| crystal | space group | theory | remark | V/N [Å³/atom] | observed |
|---|---|---|---|---|---|
| ZnTe | F-43m | PBEsol | - | 27.9 | volume 28.08 Å³/atom (diffraction) |
| PbGe5 | P21 | SCAN | - | 23.2 | - |
| Sb2S3 | Pnma | SevenNet-l3i5+D3(BJ) (machine-learned potential) | - | 23.4 | volume 24.37 Å³/atom (diffraction) |
| SnPb3C2Ge2 | R3m | PET-MAD-S 1.6 (machine-learned potential) | - | 23.2 | - |
| Hg3Zn2CdS3Se3 | P31m | MACE-MPA-0 (machine-learned potential) | - | 26.4 | - |
| Ta4Nb2CN2 | P1 | MACE-MPA-0 (machine-learned potential) | - | 13.8 | - |
| CsAlSO | Imma | PBE | - | 24.6 | - |
| Sc4InAl2GaN8 | P2/m | r2SCAN | - | 10.6 | - |
| Ni8Ge5Si3 | Pm | PBE | - | 13.2 | - |
| Sr2TiMnO6 | P4/mmm | LDA | not the ground state | 11.0 | - |
| Ta6C2N | P312 | r2SCAN | - | 13.6 | - |
| Tl2AgTiF6 | Fm-3m | PBE | - | 18.5 | - |
| GaIn3O6 | R3 | PBEsol | - | 11.9 | - |
| TiGeO4 | Cmmm | r2SCAN | - | 9.9 | - |
| Co3Fe2NiP4 | Pmm2 | PBE | - | 11.7 | - |
| HfSnSe4 | Pc | PBEsol | - | 23.0 | - |
| CsKClI | P4/mmm | PBEsol | - | 45.2 | - |
| MgCdSTe | P3m1 | LDA | - | 27.9 | - |
| rock salt SrSe | - | r2SCAN+D3(BJ) | - | 30.4 | volume 30.23 Å³/atom (diffraction) |
| InGa2AlSb4 | Ima2 | LDA | - | 29.5 | - |
| HfSTe | P3m1 | rev-vdW-DF2 | - | 26.2 | - |
| ZrTe2 | P-3m1 | LDA | - | 28.5 | - |
| cubic CdSe | F-43m | MACE-MPA-0 (machine-learned potential) | - | 30.3 | CdSe (P63mc): volume 28.05 Å³/atom (diffraction) |
| In2TeS2 | Imm2 | LDA | - | 27.4 | - |
| L12 TiZn3 | Pm-3m | SevenNet-l3i5 (machine-learned potential) | - | 15.1 | volume 15.20 Å³/atom (diffraction) |
| Hf2ZrTiO8 | C222 | PET-OMat-S (machine-learned potential) | - | 13.7 | - |
| Al7P3Sb4 | C2 | PET-OMat-S (machine-learned potential) | - | 25.7 | - |
| IrPtGeSi | P21/m | PET-OMat-S (machine-learned potential) | - | 15.7 | - |
| WGeSi | Cmmm | MACE-MPA-0 (machine-learned potential) | - | 14.4 | - |
| Ba2PbTi3O9 | P3m1 | PBE | - | 13.3 | - |
| Sc2TaNbO8 | C222 | MACE-MPA-0 (machine-learned potential) | - | 13.6 | - |
| BaCuCoAs2 | I-4m2 | PBE | - | 20.8 | - |